DFT results

Crystal & Symmetry & System & experiment & Method & Result \\
\hline
trigonal PtSeTe & P3m1 & Sb_Te center, doped with 11.1% antimony & - & GGA-PBEsol & lattice constant a 3.912 Å; lattice constant c 4.931 Å; mean distance from the doped site to its 3 nearest neighbours 2.669 Å; change in volume per atom -0.250 % \\
rhombohedral Li2Pd4SnZn & R-3m & - & - & r²SCAN & lattice constant a 4.346 Å; lattice constant c 21.32 Å \\
trigonal CSn & P3m1 & - & - & GGA-PBE & lattice constant a 3.595 Å; lattice constant c 14.69 Å \\
pyrochlore La2O7Ti2 & - & Sr_La center, site fraction 1/8 & - & GGA-PBE & lattice constant a 10.49 Å; mean distance from the doped site to its 2 nearest neighbours 2.310 Å; change in volume per atom 0.218 % \\
TlAlPAs & P3m1 & Sn substituting for Tl, 1 in 9 & - & GGA-PBEsol & lattice constant a 4.093 Å; lattice constant c 6.847 Å; mean distance from the doped site to its 4 nearest neighbours 2.580 Å; change in volume per atom -0.132 % \\
trigonal Mg3S2Se & P3m1 & - & - & LDA & lattice constant a 4.023 Å; lattice constant c 9.869 Å \\
InAl2As3 & P3m1 & - & - & GGA-PBE & lattice constant a 4.155 Å; lattice constant c 10.20 Å; density 4.287 g/cm³; mean distance to the nearest neighbour 2.507 Å; shortest distance between two atoms 2.469 Å \\
tetragonal O2Si & I41/amd & - & - & GGA-PBEsol & lattice constant a 3.516 Å; lattice constant c 8.496 Å \\
orthorhombic B8HfMoZr2 & Pmmm & - & - & GGA-PBEsol & lattice constant a 3.125 Å; lattice constant b 5.398 Å; lattice constant c 6.821 Å \\
HSi3 & - & Al_Si center (site 2 of 3) in a sheet, site fraction 1/24 & - & GGA-PBEsol & lattice constant a 3.842 Å; height between the outermost atoms 10.19 Å; mean distance from the doped site to its 4 nearest neighbours 2.438 Å; change in area per atom 0.028 % \\
GeSi3 & C2/m & - & - & LDA & lattice constant a 12.79 Å; lattice constant b 3.863 Å; lattice constant c 6.683 Å \\
SrCaSi & Pnma & - & a = 8.108, b = 4.944, c = 9.17 Å (diffraction, on the paper's own axes) & GGA-PBEsol & lattice constant a 7.986 Å; lattice constant b 4.891 Å; lattice constant c 9.024 Å; density 2.936 g/cm³; mean distance to the nearest neighbour 3.087 Å; shortest distance between two atoms 3.010 Å \\
orthorhombic As2IrLaNi & Cmme & Al_Ni center, site fraction 1/6 & - & GGA-PBE & lattice constant a 6.175 Å; lattice constant b 6.176 Å; lattice constant c 9.823 Å; mean distance from the doped site to its 4 nearest neighbours 2.605 Å; change in volume per atom 1.489 % \\
rhombohedral MoS2Se2W & R3m & Sb_S center (next to 3 W), site fraction 1/8 & - & r2SCAN+D3(BJ) & lattice constant a 3.263 Å; lattice constant c 37.84 Å; mean distance from the doped site to its 3 nearest neighbours 2.715 Å; change in volume per atom 1.128 % \\
Ge3Si & P63mc & - & - & GGA-PBEsol & lattice constant a 3.956 Å; lattice constant c 12.96 Å \\
Zr2PbSiO8 & I-4m2 & - & - & GGA-PBEsol & lattice constant a 6.769 Å; lattice constant c 6.494 Å; density 6.091 g/cm³; mean distance to the nearest neighbour 1.880 Å; mean distance from Zr to its 4 nearest neighbours 2.125 Å \\